DFT results

r2SCAN+rVV10 shifted to the HSE06 gap run on AgHgTeI (space group R3m) finished: static refractive index n(0) = 2.97, high-frequency dielectric constant = 8.80, refractive index at a wavelength of 589 nm = 2.72, optical birefringence (λ → ∞) = 0.573, 589 nm birefringence = 0.017, threshold energy for direct absorption of 1 per micrometer = 0.69 eV
r2SCAN shifted to the HSE06 gap run on NaLiTiN2 (space group C2/m) finished: static refractive index n(0) = 2.26, high-frequency dielectric constant = 5.11, refractive index at a wavelength of 589 nm = 2.39, optical birefringence (λ → ∞) = 0.221, 589 nm birefringence = 0.268, Abbe number = 12
r2SCAN shifted to the HSE06 gap run on RbNa(SH)2 (space group I4/m) finished: static refractive index n(0) = 1.76, high-frequency dielectric constant = 3.08, refractive index at a wavelength of 589 nm = 1.80, optical birefringence (λ → ∞) = 0.046, 589 nm birefringence = 0.049, Abbe number = 26
r2SCAN shifted to the HSE06 gap run on LaCuSnS3 (space group Pnma) finished: static refractive index n(0) = 3.06, high-frequency dielectric constant = 9.34, refractive index at a wavelength of 589 nm = 3.50, optical birefringence (λ → ∞) = 0.112, 589 nm birefringence = 0.321, threshold energy for direct absorption of 1 per micrometer = 1.75 eV
r2SCAN shifted to the HSE06 gap run on NpH3 (space group Cmc21) finished: static refractive index n(0) = 2.84, high-frequency dielectric constant = 8.09, refractive index at a wavelength of 589 nm = 3.01, optical birefringence (λ → ∞) = 0.079, 589 nm birefringence = 0.083, threshold energy for direct absorption of 1 per micrometer = 1.35 eV
r2SCAN+rVV10 shifted to the HSE06 gap run on ZnAl2Te4 (space group P-42m) finished: static refractive index n(0) = 2.73, high-frequency dielectric constant = 7.45, refractive index at a wavelength of 589 nm = 2.99, optical birefringence (λ → ∞) = 0.020, 589 nm birefringence = 0.017, threshold energy for direct absorption of 1 per micrometer = 2.62 eV
r2SCAN+U shifted to the HSE06 gap run on Tl3WF7 (space group R3m) finished: static refractive index n(0) = 1.88, high-frequency dielectric constant = 3.55, refractive index at a wavelength of 589 nm = 1.98, optical birefringence (λ → ∞) = 0.072, 589 nm birefringence = 0.131, threshold energy for direct absorption of 1 per micrometer = 2.17 eV
r2SCAN+U+rVV10 shifted to the HSE06 gap run on TlRhVCl6 (space group P312) finished: static refractive index n(0) = 2.09, high-frequency dielectric constant = 4.39, refractive index at a wavelength of 589 nm = 1.97, optical birefringence (λ → ∞) = 0.047, 589 nm birefringence = 0.265, threshold energy for direct absorption of 1 per micrometer = 1.85 eV
r2SCAN+U shifted to the HSE06 gap run on NiGa2O4 (space group P4122) finished: static refractive index n(0) = 1.93, high-frequency dielectric constant = 3.73, refractive index at a wavelength of 589 nm = 1.97, optical birefringence (λ → ∞) = 0.001, 589 nm birefringence = 0.001, Abbe number = 38
r2SCAN+rVV10 shifted to the HSE06 gap run on Fr2NaCmCl6 (space group Fm-3m) finished: static refractive index n(0) = 1.69, high-frequency dielectric constant = 2.85, refractive index at a wavelength of 589 nm = 1.71, Abbe number = 50, threshold energy for direct absorption of 1 per micrometer = 6.35 eV, calculated absorption onset energy minus bandgap = 0.16 eV
r2SCAN shifted to the HSE06 gap run on NaLi2Cu2O4 (space group C2/m) finished: static refractive index n(0) = 2.19, high-frequency dielectric constant = 4.81, refractive index at a wavelength of 589 nm = 3.33, optical birefringence (λ → ∞) = 0.834, 589 nm birefringence = 2.420, threshold energy for direct absorption of 1 per micrometer = 1.90 eV
r2SCAN+rVV10 shifted to the HSE06 gap run on RbErMgCl6 (space group P-31c) finished: static refractive index n(0) = 1.63, high-frequency dielectric constant = 2.66, refractive index at a wavelength of 589 nm = 1.65, optical birefringence (λ → ∞) = 0.011, 589 nm birefringence = 0.012, Abbe number = 46
r2SCAN+rVV10 shifted to the HSE06 gap run on C10H8MnN6O4S2 (space group P-1) finished: static refractive index n(0) = 2.08, high-frequency dielectric constant = 4.31, refractive index at a wavelength of 589 nm = 2.92, optical birefringence (λ → ∞) = 0.595, 589 nm birefringence = 2.015, threshold energy for direct absorption of 1 per micrometer = 2.09 eV
r2SCAN+U shifted to the HSE06 gap run on CrO(PO4) (space group P-1) finished: static refractive index n(0) = 1.99, high-frequency dielectric constant = 3.98, refractive index at a wavelength of 589 nm = 2.07, optical birefringence (λ → ∞) = 0.089, 589 nm birefringence = 0.094, Abbe number = 17
r2SCAN shifted to the HSE06 gap run on Pb2CuNpS5 (space group Cmc21) finished: static refractive index n(0) = 3.44, high-frequency dielectric constant = 11.8, refractive index at a wavelength of 589 nm = 2.99, optical birefringence (λ → ∞) = 0.510, 589 nm birefringence = 0.264, threshold energy for direct absorption of 1 per micrometer = 0.86 eV
r2SCAN shifted to the HSE06 gap run on 21H-SiC finished: static refractive index n(0) = 2.50, high-frequency dielectric constant = 6.24, refractive index at a wavelength of 589 nm = 2.57, optical birefringence (λ → ∞) = 0.029, 589 nm birefringence = 0.036, threshold energy for direct absorption of 1 per micrometer = 4.41 eV [experiment: SiC (6-layer polytype, P63mc): size of the birefringence = 0.043 (at 589 nm, Thibault's sodium-light value); SiC (F-43m): electronic permittivity = 6.52; SiC (trigonal): refractive index = 2.654 (293 K)]
r2SCAN+U shifted to the HSE06 gap run on Ac2FeIrO8 (space group P-1) finished: static refractive index n(0) = 2.84, high-frequency dielectric constant = 8.07, refractive index at a wavelength of 589 nm = 3.08, optical birefringence (λ → ∞) = 0.500, 589 nm birefringence = 2.154, threshold energy for direct absorption of 1 per micrometer = 1.42 eV
r2SCAN+rVV10 shifted to the HSE06 gap run on Na2In2GeS6 (space group Cc) finished: static refractive index n(0) = 2.15, high-frequency dielectric constant = 4.61, refractive index at a wavelength of 589 nm = 2.24, optical birefringence (λ → ∞) = 0.051, 589 nm birefringence = 0.062, Abbe number = 17
r2SCAN shifted to the HSE06 gap run on CsCu(SO4)2 (space group C2/m) finished: static refractive index n(0) = 2.01, high-frequency dielectric constant = 4.05, refractive index at a wavelength of 589 nm = 3.02, optical birefringence (λ → ∞) = 0.204, 589 nm birefringence = 1.218, threshold energy for direct absorption of 1 per micrometer = 2.00 eV
r2SCAN+U shifted to the HSE06 gap run on Sr3FeNb2O9 (space group P-1) finished: static refractive index n(0) = 2.20, high-frequency dielectric constant = 4.85, refractive index at a wavelength of 589 nm = 2.53, optical birefringence (λ → ∞) = 0.097, 589 nm birefringence = 0.631, threshold energy for direct absorption of 1 per micrometer = 2.06 eV
r2SCAN+U+rVV10 shifted to the HSE06 gap run on TlPuVCl6 (space group P-31c) finished: static refractive index n(0) = 1.80, high-frequency dielectric constant = 3.24, refractive index at a wavelength of 589 nm = 1.84, optical birefringence (λ → ∞) = 0.047, 589 nm birefringence = 0.076, Abbe number = 16
r2SCAN shifted to the HSE06 gap run on GeSi2S6 (space group C2/c) finished: static refractive index n(0) = 2.31, high-frequency dielectric constant = 5.32, refractive index at a wavelength of 589 nm = 2.42, optical birefringence (λ → ∞) = 0.092, 589 nm birefringence = 0.110, Abbe number = 16
r2SCAN shifted to the HSE06 gap run on YbCd4O(BO3)3 (space group Cm) finished: static refractive index n(0) = 1.77, high-frequency dielectric constant = 3.12, refractive index at a wavelength of 589 nm = 1.79, optical birefringence (λ → ∞) = 0.043, 589 nm birefringence = 0.044, Abbe number = 57
r2SCAN+U shifted to the HSE06 gap run on Ni3OF5 (space group P1) finished: static refractive index n(0) = 1.68, high-frequency dielectric constant = 2.82, refractive index at a wavelength of 589 nm = 1.73, optical birefringence (λ → ∞) = 0.048, 589 nm birefringence = 0.054, Abbe number = 15
r2SCAN shifted to the HSE06 gap run on RbScS2 (space group R-3m) finished: static refractive index n(0) = 2.24, high-frequency dielectric constant = 5.01, refractive index at a wavelength of 589 nm = 2.36, optical birefringence (λ → ∞) = 0.121, 589 nm birefringence = 0.161, Abbe number = 13
r2SCAN+rVV10 shifted to the HSE06 gap run on C15H20Cl2NRh (space group P21/m) finished: static refractive index n(0) = 1.81, high-frequency dielectric constant = 3.27, refractive index at a wavelength of 589 nm = 1.86, optical birefringence (λ → ∞) = 0.064, 589 nm birefringence = 0.079, Abbe number = 22
r2SCAN shifted to the HSE06 gap+SOC run on Li2Ba2Pb7(P4O13)2(P2O7)2 (space group P-1) finished: static refractive index n(0) = 1.80, high-frequency dielectric constant = 3.24, refractive index at a wavelength of 589 nm = 1.83, optical birefringence (λ → ∞) = 0.015, 589 nm birefringence = 0.017, Abbe number = 38
r2SCAN shifted to the HSE06 gap run on Li2CeAlH8 (space group P-1) finished: static refractive index n(0) = 2.05, high-frequency dielectric constant = 4.19, refractive index at a wavelength of 589 nm = 2.12, optical birefringence (λ → ∞) = 0.106, 589 nm birefringence = 0.118, threshold energy for direct absorption of 1 per micrometer = 2.72 eV
r2SCAN shifted to the HSE06 gap run on La5Gd3O12 (space group P1) finished: static refractive index n(0) = 1.95, high-frequency dielectric constant = 3.81, refractive index at a wavelength of 589 nm = 1.99, optical birefringence (λ → ∞) = 0.003, 589 nm birefringence = 0.004, Abbe number = 38
r2SCAN shifted to the HSE06 gap run on Ba2Ru3O8 (space group C2/m) finished: static refractive index n(0) = 2.46, high-frequency dielectric constant = 6.07, refractive index at a wavelength of 589 nm = 2.97, optical birefringence (λ → ∞) = 0.541, 589 nm birefringence = 1.390, threshold energy for direct absorption of 1 per micrometer = 1.95 eV
r2SCAN+rVV10 shifted to the HSE06 gap run on C14H16N2OPd (space group P-1) finished: static refractive index n(0) = 1.90, high-frequency dielectric constant = 3.62, refractive index at a wavelength of 589 nm = 2.00, optical birefringence (λ → ∞) = 0.427, 589 nm birefringence = 0.498, Abbe number = 11
r2SCAN+rVV10 shifted to the HSE06 gap run on CaGeTe2 (space group P4/mmm) finished: static refractive index n(0) = 4.60, high-frequency dielectric constant = 21.2, refractive index at a wavelength of 589 nm = 3.39, optical birefringence (λ → ∞) = 0.364, 589 nm birefringence = 0.450, threshold energy for direct absorption of 1 per micrometer = 1.08 eV